First-principles data

Ti<sub>2</sub>FePdSb<sub>2</sub> in #122 by DD-RSH-CAM => computed smallest direct gap 1.129 eV
CsPbBr<sub>3</sub> in #63, under uniaxial strain of -1% in the [100] direction by HSE06 => computed smallest direct gap 3.764 eV, energy relative to the unstrained cell 0.088 meV/atom, uniaxial stress, positive in tension -0.221 GPa
PbCd<sub>6</sub>Te<sub>7</sub> in #160 by AM05 => computed smallest direct gap 0.906 eV
Sn<sub>3</sub>Ge<sub>2</sub>SiN<sub>8</sub> in #160 by BEEF-vdW => computed smallest direct gap 0.786 eV
Ba<sub>3</sub>RhC<sub>3</sub>N<sub>3</sub> in #176, under uniaxial strain of +1.6% in the [11-20] direction by GLLB-SC => computed smallest direct gap 1.858 eV
KNaPH in #156, under uniaxial strain of -1.5% in the [11-20] direction by HSEsol => computed smallest direct gap 2.060 eV, hole mass (harmonic mean over directions) 0.959 m_e
Cd4SiGe3N8 in P-4 by LAK => computed smallest direct gap 1.965 eV
Ba3P2O2Se6 in P-3m1 by r2SCAN-L => computed smallest direct gap 1.296 eV
Ge<sub>6</sub>Se<sub>5</sub>Te in #12, under uniaxial strain of +1% in the [010] direction by BEEF-vdW => computed smallest direct gap 0.307 eV
Ba<sub>4</sub>Zn<sub>2</sub>PNAs<sub>2</sub> in #6, (001) plane strained biaxially by -1% by evGW0@PBEsol => computed smallest direct gap 1.089 eV
Sc<sub>3</sub>AlO<sub>6</sub> in #146, at a pressure of 9 GPa by PBEsol => computed smallest direct gap 4.561 eV
Ti<sub>2</sub>NbVO<sub>8</sub>F<sub>2</sub> in #8, same cell size and shape as Zr<sub>2</sub>NbVO<sub>8</sub>F<sub>2</sub> by HSE06 => computed smallest direct gap 3.916 eV
WMo<sub>3</sub>S<sub>6</sub>Se<sub>2</sub> in #44, at a pressure of 0.5 GPa by r2SCAN+rVV10 => computed smallest direct gap 1.194 eV
CdGa<sub>4</sub>S<sub>7</sub> in #15 by HSE06 => computed smallest direct gap 2.133 eV
delta-GaSe in P63mc by HSE06+D3(BJ) => computed smallest direct gap 1.874 eV; vs experiment: GaSe (P63mc): band gap 3.5 eV (film, 1 layer, 77 K, scanning tunnelling spectroscopy)
α-KrF<sub>2</sub> in #139, at a pressure of 1 GPa by DD-r2SCANH => computed smallest direct gap 8.214 eV
CuPN2 in I-42d, +0.8% biaxial strain in the (100) plane by vdW-DF-cx => computed smallest direct gap 1.995 eV
TiPdPb in F-43m by HSE06 => computed smallest direct gap 1.528 eV, hole mass (harmonic mean over directions) 0.731 m_e
SnC2O4 in C2/c, -1.5% biaxial strain in the (001) plane, other dimensions held by TM => computed smallest direct gap 2.507 eV
H<sub>2</sub>Ca<sub>2</sub>O<sub>3</sub> in #164, under uniaxial strain of -0.8% in the [11-20] direction by rev-vdW-DF2 => computed smallest direct gap 3.840 eV
PtGeTe in #29 by HSE06 => computed smallest direct gap 0.838 eV, hole mass (harmonic mean over directions) 0.200 m_e
CaHgAs in #12 by SCAN (remark: doubtful) => computed smallest direct gap 0.738 eV
KFeSe<sub>2</sub> in #15, +1.5% biaxial strain parallel to (001), zero out-of-plane strain by TASK => computed smallest direct gap 1.712 eV
ordered Ba<sub>0.25</sub>Sr<sub>0.75</sub>O<sub>2</sub> in #69, under uniaxial strain of -3% in the [001] direction by GW (G0W0@r2SCAN) => computed smallest direct gap 5.060 eV
Cu2CdSiSe2Te2 in Fmm2, -2.25% biaxial strain in the (100) plane, other dimensions held by rev-vdW-DF2 => computed smallest direct gap 0.315 eV
ordered GeSe<sub>0.25</sub>Te<sub>0.75</sub> in #6, at a pressure of 6 GPa by PBEsol (remark: doubtful: the gap is so narrow that the bands may be crossed or inverted) => computed smallest direct gap 0.178 eV
perovskite YScO<sub>3</sub> by r2SCAN => computed smallest direct gap 5.052 eV
KTaO3 in Pm-3m, +2% biaxial strain in the (110) plane by DD-PBE0 => computed smallest direct gap 4.077 eV; vs experiment: unstrained KTaO3 (Pm-3m): smallest direct gap 4.15 eV (295 K, spectroscopic ellipsometry)
Mg<sub>3</sub>CdZnSeTe<sub>4</sub> in #8 by HSE06 => computed smallest direct gap 2.231 eV
LiSrHfNbO6 in F-43m by PBEsol => computed smallest direct gap 2.551 eV
Pb2Y2ZnW2O12 in R-3, -0.5% biaxial strain in the (0001) plane by PBE0 => computed smallest direct gap 4.554 eV
NaLi2Rh3S6 in R-3, +1.6% uniaxial strain along [0001] by DSH => computed smallest direct gap 2.572 eV